formula, space group, system, measured, method, remark, result
HfAl₂PbO₆, #123, -, -, PBEsol, -, calculated band gap 2.3 eV
zirconium oxide, #29, -, volume = 11.28 Å³/atom (diffraction), SevenNet-0 (machine-learned potential), -, volume 12 Å³ per atom
Nb3CO2, P-3m1, -, -, MACE-MPA-0 (machine-learned potential), -, formation energy -1.4 eV per atom
HfP2S6, Fdd2, -, -, PBEsol, -, volume 27 Å³ per atom
HgMg₅S₆, #156, -, -, LDA, -, formation energy -1.2 eV per atom
ordered Hf₀.₇₅Ti₀.₂₅O₂, #215, -, -, PBE0, -, calculated band gap 5.8 eV
ordered ZnSn₀.₅Ge₀.₅O₃, #146, biaxially strained by -1.5% in the (0001) plane, -, PBE, -, lattice constant a 5.137 Å; lattice constant c 13.94 Å; density 6.540 g/cm³; mean distance to the nearest neighbour 1.952 Å; shortest distance from Zn to its first shell of neighbours 1.983 Å; longest distance from Zn to its first shell of neighbours 1.999 Å
ordered Mg₀.₅Zn₀.₅O, #160, -, "Mg0.5Zn0.5O (alloy): band gap = 4.5 eV (film, metastable solid solution)", PBE0, -, calculated band gap 4.1 eV
WMo2S4TeSe, -, "sheet, +1.5% biaxial strain in its plane", -, PBE0@PBE, doubtful, electron affinity 3.1 eV
Co₅Pd, #187, biaxially strained by -1.2% in the (112̄0) plane, -, PET-OMat-S (machine-learned potential), -, "energy relative to the unstrained cell 3.406 meV/atom; mean in-plane stress, positive in tension -3.877 GPa"
GaAl₂NAs₂, #156, -, -, PBE, -, formation energy -0.3 eV per atom
TiO2, P3221, +0.8% biaxial strain in the (0001) plane, unstrained TiO2 (tetragonal 4/mmm): density = 4250 kg/m³ (single crystal), PBEsol, -, lattice constant a 5.758 Å; lattice constant c 6.207 Å; density 2.232 g/cm³; mean distance to the nearest neighbour 1.810 Å; shortest distance from Ti to its first shell of neighbours 1.810 Å; longest distance from Ti to its first shell of neighbours 1.810 Å
tetragonal Ruddlesden-Popper Sr3Hf2O7, I4/mmm, -, -, HSE06, -, calculated band gap 5.2 eV
GaSc₂N₃, #164, -, -, TPSS, -, calculated band gap 0.8 eV
SiPb, #186, P = 2 GPa, -, PET-OMat-S (machine-learned potential), -, volume 30 Å³ per atom
ordered In₀.₅Ga₀.₃₇₅Al₀.₁₂₅N, #6, "biaxially strained by +2% in the (001) plane, cell otherwise fixed", -, PBE, -, mean distance to the nearest neighbour 2.043 Å; shortest distance from Al to its first shell of neighbours 1.910 Å; longest distance from Al to its first shell of neighbours 2.005 Å
ZrSi₂O₆, #21, biaxially strained by -2.4% in the (001) plane, -, LDA, -, calculated band gap 4.8 eV
WPN₃, #38, biaxially strained by +2% in the (010) plane, -, PBEsol, -, lattice constant a 2.810 Å; lattice constant b 5.260 Å; lattice constant c 9.237 Å; density 6.247 g/cm³; mean distance to the nearest neighbour 1.721 Å; shortest distance from W to its first shell of neighbours 2.025 Å
PtS2, P-3m1, -0.8% biaxial strain in the (0001) plane, unstrained PtS2 (P-3m1): band gap = 0.95 eV (layer-type structure), PBE+SOC, doubtful: the gap is so narrow that the bands may be crossed or inverted, calculated band gap 0.1 eV
ScGaAlN3, I4mm, -3% biaxial strain in the (001) plane, -, PBEsol, -, strain normal to the (001) plane 3.031 %
ordered Cd₀.₅Zn₀.₅Te, #166, -, -, PBEsol, -, formation energy -0.2 eV per atom
CaSrAsI, #25, -, -, PBEsol, without LO-TO splitting, highest zone-center phonon 240 cm⁻¹
Ta₆ZrC₇, #166, -, -, PET-OMat-S (machine-learned potential), without LO-TO splitting, highest zone-center phonon 654 cm⁻¹
Ni7Zn6Ge2, Fd-3m, -, -, PBE, -, magnetic moment 0.0 μB per atom
Zn₂MgTe₃, #44, -, -, PBE, -, calculated smallest direct gap 1.619 eV
La3TiSc2O9, Cmmm, -, -, MACE-MPA-0 (machine-learned potential), -, volume 13 Å³ per atom
In₃TiO₆, #146, -, -, PW91, -, magnetic moment 0.0 μB per atom
Bi₂Sn₆AuNi, #3, -, -, PET-OMat-S (machine-learned potential), -, shear modulus (Hill average) 12.96 GPa; Young's modulus (Hill average) 35.69 GPa; Poisson's ratio (Hill average) 0.377; longitudinal speed of sound in a polycrystal 2.722 km/s; transverse speed of sound in a polycrystal 1.211 km/s; elastic Debye temperature 137.3 K
Pb₃SSeTe, #156, -, -, PET-OMat-S (machine-learned potential), -, shear modulus (Hill average) 21.36 GPa; Young's modulus (Hill average) 54.90 GPa; elastic constant C11 70.45 GPa; elastic constant C12 24.92 GPa; elastic constant C13 33.85 GPa; elastic constant C33 57.11 GPa
MoZrS₃Te, #156, -, -, PBE+D3(BJ), -, volume 20 Å³ per atom
ordered Ta₀.₅Nb₀.₅As₀.₂₅P₀.₇₅, #8, -, -, PET-MAD-S 1.6 (machine-learned potential), without LO-TO splitting, highest zone-center phonon 389 cm⁻¹
vanadium-gallium, #65, -, -, LAK, -, formation energy -0.1 eV per atom